Simulation summary

Within HSE06, Cu2HgSnSe2S2 (C2) is found to have a calculated smallest direct band-gap energy E_g,dir of 0.51 eV and a calculated E_g^SOC of 0.48 eV.
Within HSE06, CsGaTeSe (C2/c) is found to have a calculated smallest direct band-gap energy E_g,dir of 2.84 eV and a calculated E_g^SOC of 2.60 eV.
SrCaBiTaO6 (P21) was studied in HSE06, where its calculated smallest direct band-gap energy E_g,dir equals 3.92 eV and its calculated E_g^SOC equals 3.31 eV.
hafnium disulphide (R-3m) was studied in HSE06+D3, where its calculated smallest direct band-gap energy E_g,dir equals 2.77 eV, its calculated E_g^SOC equals 1.44 eV, its crystallographic density D_x equals 6.18 g/cm^3 and its energy relative to the most stable decomposition products equals 11 meV per atom. As measured, HfS2 (P-3m1) has a band gap of 2.02 eV (300 K, transmittance and thermoreflectance) and a density of 6.18 g/cm³ (pycnometry).
Within HSE06, K2Zn2PdO4 (Pbam) is found to have a calculated smallest direct band-gap energy E_g,dir of 3.03 eV.
Within r2SCAN+rVV10, Ca3GeSe2S2 (Cc) is found to have a calculated smallest direct band-gap energy E_g,dir of 1.28 eV.
Within r2SCAN, Tl4S3 (Pnma) is found to have a calculated smallest direct band-gap energy E_g,dir of 0.80 eV and a calculated E_g^SOC of 0.77 eV.
Within HSE06, Cs2PdSe2 (P21/m) is found to have a calculated smallest direct band-gap energy E_g,dir of 1.90 eV and a calculated E_g^SOC of 1.80 eV.
LiAlHf2N4 (Pc) was studied in HSE06, where its calculated smallest direct band-gap energy E_g,dir equals 3.75 eV and its calculated E_g^SOC equals 3.68 eV.
Within HSE06, chalcopyrite magnesium germanium arsenide is found to have a calculated smallest direct band-gap energy E_g,dir of 1.57 eV and a calculated E_g^SOC of 1.51 eV.
Within HSE06, kesterite CZGS (I-4) is found to have a calculated smallest direct band-gap energy E_g,dir of 1.91 eV and a calculated E_g^SOC of 1.91 eV. Experimentally, it has a band gap of 2.25 eV (single crystal, spectroscopic ellipsometry at room temperature).
Within HSE06+D3, Bi3Al3Mo2Se13 (P312) (no spin) is found to have a calculated smallest direct band-gap energy E_g,dir of 1.57 eV and a crystallographic density D_x of 6.69 g/cm^3.
Within HSE06, diamminecadmium chloride (C2/m) is found to have a calculated smallest direct band-gap energy E_g,dir of 5.09 eV and a calculated E_g^SOC of 5.08 eV.
Mg4Ti3O10 (C2/c) was studied in HSE06, where its calculated smallest direct band-gap energy E_g,dir equals 5.03 eV, its crystallographic density D_x equals 3.58 g/cm^3 and its energy relative to the most stable decomposition products equals 30 meV per atom.
stibiotantalite (TaSbO4) was studied in HSE06, where its calculated smallest direct band-gap energy E_g,dir equals 4.18 eV, its calculated E_g^SOC equals 4.15 eV, its crystallographic density D_x equals 7.43 g/cm^3 and its energy relative to the most stable decomposition products equals -25 meV per atom. In the lab, it shows a band gap of 3.7 eV (powder, diffuse reflectance) and a density of 7.53 g/cm³ (stibiotantalite).
Within HSE06, Th2CdZnAs2N2 (P2/m) is found to have a calculated smallest direct band-gap energy E_g,dir of 1.39 eV and a calculated E_g^SOC of 1.13 eV.
Within HSE06, KAg2VS4 (I-42m) is found to have a calculated smallest direct band-gap energy E_g,dir of 0.63 eV.
Within HSE06, beta-PbO (Pbcm) is found to have a calculated smallest direct band-gap energy E_g,dir of 3.14 eV and a calculated E_g^SOC of 2.83 eV. When PbO (Pbcm) is measured, the band gap is 2.5 eV (orthorhombic beta). When PbO (P4/nmm) is measured, the smallest direct gap is 2.84 eV (300 K, optical absorption).
BeB2O4 (I-42d) was studied in HSE06, where its calculated smallest direct band-gap energy E_g,dir equals 9.88 eV.
Within HSE06, La2Ti3O9 (I23) is found to have a calculated smallest direct band-gap energy E_g,dir of 3.46 eV.
Within HSE06, ZnGa2TiN4 (Pmn21) is found to have a calculated smallest direct band-gap energy E_g,dir of 4.37 eV, a calculated E_g^SOC of 4.02 eV, a crystallographic density D_x of 5.48 g/cm^3 and an energy relative to the most stable decomposition products of 27 meV per atom.
Within r2SCAN, Ba3SnS5 (P4/ncc) is found to have a calculated smallest direct band-gap energy E_g,dir of 2.45 eV and a calculated E_g^SOC of 2.43 eV.
CuGaO2 (I-42d) was studied in HSE06+D3, where its calculated smallest direct band-gap energy E_g,dir equals 0.53 eV, its calculated E_g^SOC equals 0.50 eV, its crystallographic density D_x equals 5.93 g/cm^3 and its energy relative to the most stable decomposition products equals 155 meV per atom. Experimentally, CuGaO2 (R-3m) has a density of 6.034 g/cm³ (X-ray). Experimentally, CuGaO2 (delafossite) has an optical gap of 3.6 eV (direct absorption edge). Experimentally, CuGaO2 (Pna21) has an optical gap of 1.47 eV (at an unstated temperature, by diffuse reflectance, on a powder).
Within HSE06, UB6O12 (R-3) is found to have a calculated smallest direct band-gap energy E_g,dir of 3.80 eV and a calculated E_g^SOC of 3.60 eV.
Within HSE06, KB9As2P8 (C222) is found to have a calculated smallest direct band-gap energy E_g,dir of 2.07 eV.
Ba2LaAlO5 (Pbcm) was studied in HSE06, where its calculated smallest direct band-gap energy E_g,dir equals 5.33 eV, its crystallographic density D_x equals 6.05 g/cm^3 and its energy relative to the most stable decomposition products equals -8 meV per atom.
Al4SnO8 (P-1) was studied in HSE06, where its calculated smallest direct band-gap energy E_g,dir equals 4.81 eV.
Within HSE06, OsTeSe (P213) is found to have a calculated smallest direct band-gap energy E_g,dir of 0.78 eV and a calculated E_g^SOC of 0.47 eV.
Within HSE06, CsTb5S8 (C2/m) (remark: 4f levels left out) is found to have a calculated smallest direct band-gap energy E_g,dir of 3.10 eV and a calculated E_g^SOC of 2.94 eV.
Sr6Mg2Sb2Te5 (P-3m1) was studied in HSE06, where its calculated smallest direct band-gap energy E_g,dir equals 2.54 eV and its calculated E_g^SOC equals 1.60 eV.
PbTi2O5 (Pnma) (spin-unpolarized) was studied in r2SCANh, where its calculated smallest direct band-gap energy E_g,dir equals 3.77 eV and its crystallographic density D_x equals 6.12 g/cm^3.
Within HSE06, zinc silicon nitride (P-4m2) is found to have a calculated smallest direct band-gap energy E_g,dir of 4.12 eV, a crystallographic density D_x of 4.95 g/cm^3 and an energy relative to the most stable decomposition products of 108 meV per atom.